According to DFT-PBEsol, Zr₄CN₂O (P2/m) (lattice fixed to that of Ti₄CN₂O) has a D(E) averaged from about 0.2 eV below to about 0.2 eV above EF of 0.260 states/eV per atom.

At the vdW-DF3-opt2 level, GaGe₅ (P3̄m1) shows a D(E) averaged from about 0.2 eV below to about 0.2 eV above EF of 0.459 states/eV per atom.

At the DFT-r2SCAN level, AgCu₃ (Pmmm) (lattice fixed to that of NiCu₃) shows an average nearest-neighbor distance of 2.415 Å and an average distance from the Ag site to its 12 nearest neighbors of 2.539 Å.

At the DFT-PBEsol level, Mg₂CuInSe₄ (I4̄2m) (remark: doubtful) shows a mean high-frequency relative permittivity of 7.861, a direction-averaged lattice contribution to the thermal conductivity at 300 K of 6.428 W m-1 K-1, a κph(300 K) perpendicular to the c axis of 6.856 W m-1 K-1, a phonon thermal conductivity along the c-axis at 300 K of 5.571 W m-1 K-1, an orientation-averaged phonon thermal conductivity at 300 K for isotopically pure material of 6.538 W m-1 K-1 and a mean long-wavelength refractive index of 2.804.

At the DFT-PBEsol level, LuNiF₆ (R3̄) shows a magnetic moment of 0.12 Bohr magnetons per atom.

According to DFT-PBEsol, Hf2WAl3 (R-3m) has a lowest zone-center optical phonon frequency (negative if imaginary) of 97.84 cm-1, a phonon contribution to the basal-plane electrical resistivity at 300 K of 58.71 μΩ-cm, a phonon-limited resistivity along the c axis at 300 K of 24.46 μΩ-cm, an electron-phonon coupling parameter of 0.465 and an electron mean free path (EMFP) at 300 K of 3.944 nm.

At the vdW-DF level, CaLa₂SnN (P4/mmm) shows a D(E) averaged from about 0.4 eV below to about 0.4 eV above EF of 0.523 states/eV per atom.

At the DFT-r2SCAN level, antiperovskite Ca3SnO (Pm-3m) (+2.25% biaxial strain in the (110) plane, other dimensions held) shows a strain energy per atom of 10.48 meV/atom and a mean in-plane stress (negative in compression) of 3.167 GPa.

At the DFT-PBEsol level, KLi₂As (Pmmn) shows a computed Eg of 0.74 eV.

At the DFT-HSE06 level, Ba₂ScTaO₆ (Fm3̄m) (lattice fixed to that of Ba₂FeTaO₆) shows a computed direct band gap of 4.799 eV. Measurements on unstrained Ba2ScTaO6 (Fm-3m) find a band gap of 4.66 eV (powder, diffuse reflectance).

According to DFT (LDA), NaSrSCl (R3m) (remark: doubtful: it includes the strain energy of another functional's geometry) has an E_f of -2.03 eV per atom.

According to DFT-PBEsol, Li₂SiN₂ (I4/mmm) has an electron effective mass m* of 0.34 mₑ.